PET-OMat-S+D3(BJ) (machine-learned potential) predicts that AsSeCl in P3m1 has a volume per atom of 24.1 Å³ per atom.
r2SCAN gives BeCd<sub>5</sub>S<sub>4</sub>Se<sub>2</sub> in Cm (remark: without LO-TO splitting) a highest phonon wavenumber at q = 0 (without LO–TO splitting) of 475 1/cm.
PET-OMat-S (machine-learned potential) gives potassium niobium selenide (K<sub>3</sub>NbSe<sub>4</sub>) in I-43m a formation enthalpy of -1.10 eV atom⁻¹.
rMS-RPBEl gives the Ti-In-Al compound Ti<sub>3</sub>In<sub>2</sub>Al in P4/mmm (at the lattice parameters of Sc<sub>3</sub>In<sub>2</sub>Al) an average DOS within approximately ±0.2 eV of the Fermi level of 1.030 states/eV per atom.
r2SCAN gives potassium rubidium bromide (K<sub>3</sub>RbBr<sub>4</sub>) in Cmmm a CBM effective mass of 0.39 m_e.
r2SCAN predicts that lanthanum zirconate in C2/m has a Zr-site bond length averaged over the 4 nearest neighbours of 2.000 angstrom.
HSE06 gives Sr2BiI in R-3m (on the lattice of Ca2BiI) a theoretical min. direct gap of 1.518 eV.
WC gives the Mo-Ta-W compound MoTaW<sub>4</sub> in Cmmm an average DOS within approximately ±0.2 eV of the Fermi level of 0.404 states/eV per atom.
PET-OMat-S (machine-learned potential) gives the Rh-Co-Pt compound RhCo<sub>3</sub>Pt<sub>2</sub> in P2/m (remark: without LO-TO splitting) a highest phonon wavenumber at q = 0 (without LO–TO splitting) of 236 1/cm.
PBEsol predicts that the Ca-La-Mg compound CaLa<sub>2</sub>Mg in P4mm (remark: without LO-TO splitting) has a highest phonon wavenumber at q = 0 (without LO–TO splitting) of 194 1/cm.
r2SCAN gives barium molybdenum nitride (BaMoN<sub>2</sub>) in P4/nmm an average DOS within approximately ±0.2 eV of the Fermi level of 0.940 states/eV per atom.
HISS gives barium lanthanum ruthenium oxide (Ba2LaRuO6) in R-3 ((0001) in-plane biaxial strain of +1.5%) (remark: not the ground state) a theoretical band gap E<sub>g</sub> of 3.22 eV.
HSE06 gives the La-Ru-Zn compound La<sub>3</sub>RuZn<sub>2</sub> in P4/mmm a bulk modulus B<sub>0</sub> of 55 GPa.
r2SCAN-L predicts that niobium molybdenum arsenide (NbMoAs<sub>2</sub>) in Imm2 has a formation enthalpy of -0.45 eV atom⁻¹.
PBEsol predicts that the Ti-Cr compound Ti<sub>5</sub>Cr in P-1 has an average DOS within approximately ±0.2 eV of the Fermi level of 1.256 states/eV per atom, an isotropic shear modulus μ (Hill approximation) of 41.93 GPa, a Young's modulus (Voigt–Reuss–Hill average) of 113.1 GPa, a ν<sub>VRH</sub> of 0.348, a polycrystalline longitudinal sound velocity of 5.909 km s⁻¹ and a polycrystalline transverse sound velocity of 2.850 km s⁻¹.
r2SCAN+SOC predicts that Cu<sub>3</sub>AsS<sub>4</sub> in P-43m (biaxially strained by +2% in the (111) plane) has an average DOS within approximately ±0.2 eV of the Fermi level of 0.326 states/eV per atom, a ΔE vs. the undeformed cell of 6.537 meV atom⁻¹ and an average in-plane stress (σ<sub>xx</sub> + σ<sub>yy</sub>)/2 (tensile > 0) of 2.728 GPa.
PBEsol+D3(BJ) gives strontium calcium oxide (SrCaO<sub>2</sub>) in P4/nmm (m/n superlattice, m = 4, n = 4) (remark: doubtful: it includes the strain energy of another functional's geometry) a formation enthalpy of -3.01 eV atom⁻¹.
MACE-MPA-0 (machine-learned potential) gives Hg<sub>3</sub>Mg<sub>3</sub>Se<sub>5</sub>Te in P3m1 a formation enthalpy of -0.68 eV atom⁻¹.
PBEsol predicts that rubidium sodium indium fluoride (Rb<sub>2</sub>NaInF<sub>6</sub>) in Fm-3m has a volume per atom of 16.4 Å³ per atom.
HSE06 gives cadmium mercury zinc telluride (Cd<sub>3</sub>HgZn<sub>2</sub>Te<sub>6</sub>) in Cm (biaxially strained by +3% in the (100) plane) a softest optical mode frequency at q = 0 (negative if unstable) of 29.65 1/cm.
TASK gives chalcopyrite CuAlSe2 in I-42d a theoretical min. direct gap of 2.239 eV. Experiment gives it a band gap of 2.65 eV (chalcopyrite, 110 K, direct).
GLLB-SC gives sulfur in C222<sub>1</sub> (biaxially strained by -1.5% in the (001) plane) a theoretical band gap E<sub>g</sub> of 3.04 eV. Experimentally, unstrained S (Fddd) has a band gap of 2.65 eV (298 K).
PBEsol predicts that Cd<sub>4</sub>SbAsI<sub>2</sub> in I-4 has a softest optical mode frequency at q = 0 (negative if unstable) of 26.30 1/cm.
PBEsol+SOC predicts that the Y-Pd-Zn compound Y<sub>3</sub>Pd<sub>2</sub>Zn in P4/mmm has an average DOS within approximately ±0.2 eV of the Fermi level of 0.679 states/eV per atom.
LDA gives strontium calcium lithium phosphide (SrCaLi<sub>2</sub>P<sub>2</sub>) in P-3m1 (remark: doubtful: it includes the strain energy of another functional's geometry) a formation enthalpy of -1.07 eV atom⁻¹.
PBEsol predicts that GaAl5N5Sb in R3 has a c<sub>13</sub> of 76.20 GPa, a c<sub>33</sub> of 268.3 GPa, a c<sub>44</sub> of 61.40 GPa, a ν<sub>VRH</sub> of 0.281, a polycrystalline longitudinal sound velocity of 7.451 km s⁻¹ and a polycrystalline transverse sound velocity of 4.109 km s⁻¹.
LDA gives the Lu-Zn compound LuZn in Pm-3m (at the lattice parameters of ScZn) a bulk modulus B<sub>0</sub> of 127 GPa.
r2SCAN gives the W-Mo-Ru compound WMoRu<sub>2</sub> in Pmmm (at the lattice parameters of WMoPt<sub>2</sub>) an average DOS within approximately ±0.2 eV of the Fermi level of 1.188 states/eV per atom and a mean magnitude of the group velocity on the Fermi surface of 4.380 10⁵ m/s.
LDA predicts that cadmium chloride in R-3m has a volume per atom of 22.1 Å³ per atom.
LDA gives lutetium scandium cobalt carbide (LuSc<sub>2</sub>Co<sub>3</sub>C<sub>6</sub>) in C2 an average DOS within approximately ±0.4 eV of the Fermi level of 0.435 states/eV per atom.
r2SCAN gives AsPO<sub>4</sub> in Cmcm a volume per atom of 13.3 Å³ per atom. Experiment gives AsPO4 (Pnma) a volume of 12.71 Å³/atom (diffraction).
LDA predicts that lutetium pyrogermanate in C2/m (remark: doubtful: it includes the strain energy of another functional's geometry) has a formation enthalpy of -2.89 eV atom⁻¹.